First-principles data

When Ca4Al2Si2O11 in C2 is calculated with r²SCAN, the V/N is 10.8 Å3/atom.
When Rb4Hf5O12 in P-3 is calculated with r2SCAN+rVV10, the V/N is 15.8 Å3/atom.
We ran r²SCAN on InZnMg₂LiO₅ in Cm and found that its V/N is 9.9 Å3/atom.
We ran r2SCAN+rVV10 on W4Te7Se in P63mc and found that its V/N is 25.1 Å3/atom.
When Ca₃Pd₁₅Bi₂ intermetallic in P4/mmm is calculated with r²SCAN, the V/N is 17.1 Å3/atom.
We ran r2SCAN+rVV10 on Hg3IrBr9 in P-3 and found that its V/N is 29.2 Å3/atom.
We ran r²SCAN on SnTa₄O₁₁ (tin tantalum oxide) in P2/c and found that its V/N is 12.5 Å3/atom.
We ran r²SCAN on K₆Rb₆Cs₂Si₄Te₃F₂₄ in I-4m2 and found that its V/N is 22.4 Å3/atom.
We ran r²SCAN on Hf₃Os₂Au₂ intermetallic in P4/mmm and found that its V/N is 17.5 Å3/atom.
When CrTlGeSeS₃ in P2₁/m is calculated with r²SCAN, the V/N is 23.5 Å3/atom.
We ran HSE on LaHfTaO₆ (lanthanum hafnium tantalum oxide) in P2₁2₁2₁ and found that its V/N is 13.3 Å3/atom.
When BiSiSe₃ in R-3 is calculated with r2SCAN+rVV10, the V/N is 27.4 Å3/atom.
We ran r²SCAN on Ga₂BeSi₂O₈ in I4₁/acd and found that its V/N is 9.2 Å3/atom.
We ran r²SCAN on Ni2ZnGe in Fm-3m (no spin) and found that its V/N is 11.8 Å3/atom.
When LuScPd intermetallic in Pnma is calculated with r²SCAN, the V/N is 21.9 Å3/atom.
When Ta₆NiRh intermetallic in Pm-3 is calculated with r²SCAN, the V/N is 16.6 Å3/atom.
When Cu₂ZrScGeSi in I4mm is calculated with r²SCAN, the V/N is 16.0 Å3/atom.
When Lu2TiO5 in Cmcm is calculated with HSE, the V/N is 13.9 Å3/atom.
When Ti₄Hf₂LiC₃S₆ in C2/m is calculated with r²SCAN, the V/N is 15.9 Å3/atom.
We ran r2SCAN+D4 on C₁₆H₁₇O₂N in P2₁ and found that its V/N is 8.4 Å3/atom.
We ran r²SCAN on KDyP₂O₇·2H₂O in P2₁/c and found that its V/N is 12.2 Å3/atom. Measurements on it find a volume of 12.06 Å³/atom (293 K, diffraction).
When CsPt₂Ge₂ (cesium platinum germanide) in Fmmm is calculated with r²SCAN, the V/N is 26.4 Å3/atom.
When Na2PtSe2 in Cmc21 is calculated with r²SCAN, the V/N is 22.4 Å3/atom.
We ran r²SCAN on Ag₂WS₄ (silver tungsten sulfide) in I-42m and found that its V/N is 25.5 Å3/atom.
We ran r²SCAN on SrIr₄Zn₈ intermetallic in I4/mmm and found that its V/N is 15.9 Å3/atom.
When LuCuSe₂ (lutetium copper selenide) in P6₃mc is calculated with r²SCAN, the V/N is 22.3 Å3/atom.
When Hg₃O₆S in P3₁ is calculated with r2SCAN+rVV10, the V/N is 14.3 Å3/atom. In experiments on it, the volume is 14.37 Å³/atom (diffraction).
We ran r²SCAN on MgCu₃LiSi₂S₇ in Cc and found that its V/N is 18.4 Å3/atom.
When CuSr₂BaSbTe₂ in P6₃/mmc is calculated with r2SCAN+rVV10, the V/N is 33.4 Å3/atom.
When Rb₁₂Zn₁₇SnS₂₄ (rubidium zinc tin sulfide) in C2 is calculated with r²SCAN, the V/N is 24.5 Å3/atom.
When AcCo2Si2 in P21/c is calculated with r²SCAN, the V/N is 17.4 Å3/atom.
When ordered Rb₀.₅Na₀.₅AlSe₂ in C2 is calculated with r2SCAN+rVV10, the V/N is 29.2 Å3/atom.